Simulation summary

| Crystal | Symmetry | System | lab value | Functional | Remark | Result |
|---|---|---|---|---|---|---|
| Mg2SnSe3 | Immm | - | - | r2SCAN | - | conduction-band effective mass 0.34 m_0 |
| Mo2Fe | Fmmm | uniaxial strain ∥ [001]: +1% | - | PET-OMat-S (machine-learned potential) | - | volume per atom 14.4 Å^3/atom |
| Ga3AlO6 | R3 | - | - | PBE | doubtful | directionally averaged hole effective mass (harmonic mean) 1.504 m_0 |
| HfWSe2Te2 | - | 2D sheet | - | PBEsol | - | formation energy from the elements -0.50 eV/atom |
| FeNbAs2Cl2 | P-6m2 | AFM, alternating (0001) planes | - | PBE+D3(BJ) | - | volume per atom 17.9 Å^3/atom |
| InGaSe2 | - | 2D sheet | - | PBE+D3 | - | wavenumber of the lowest-lying optical phonon at the Brillouin zone centre (negative if imaginary) 44.73 cm^-1 |
| PdNi3Ge4 | Pm | - | - | LAK | - | electronic DOS in a window of about ±0.2 eV centered on the Fermi energy 0.286 states/eV per atom |
| gamma-TiCu | P4/nmm | ε_biax = -1% in the (100) plane | - | WC | - | density of states at the Fermi level 0.611 states/eV per atom; mean Fermi velocity ⟨v_F⟩ 3.884 10⁵ m/s |
| cristobalite-like GeSe2 | I-42d | -2.4% [100] uniaxial strain, lateral dimensions fixed | - | LDA | - | directionally averaged hole effective mass (harmonic mean) 0.359 m_0 |
| SnGe3Se4 | Pm | uniaxial strain ∥ [100]: -2% | - | rev-vdW-DF2 | doubtful | directionally averaged hole effective mass (harmonic mean) 0.373 m_0 |
| BaHgPb | C2/m | ε_biax = +3% in the (001) plane | - | PBEsol | doubtful | electronic DOS in a window of about ±0.2 eV centered on the Fermi energy 0.266 states/eV per atom |
| La3Tl | Pm-3m | - | - | r2SCAN | - | electronic DOS in a window of about ±0.2 eV centered on the Fermi energy 1.316 states/eV per atom; mean Fermi velocity ⟨v_F⟩ 2.984 10⁵ m/s |
| AlNbO4 | Pbcn | ε_biax = +2.4% in the (001) plane | - | r2SCAN+D3(BJ)-ATM | - | volume per atom 10.3 Å^3/atom |
| sudburyite (PdSb) | P63/mmc | +4.5% biaxial strain in the (10-10) plane | unstrained PdSb (P63/mmc): volume = 20.10 Å³/atom (diffraction) | revTPSS | - | volume per atom 20.7 Å^3/atom |
| InGaS3 | R32 | - | - | PBE | - | formation energy from the elements -0.51 eV/atom |
| YHf2Zr | Pmm2 | uniaxial strain ∥ [001]: +3.6% | - | PET-MAD-S 1.6 (machine-learned potential) | without LO-TO splitting | ω_max(Γ) 165 cm^-1 |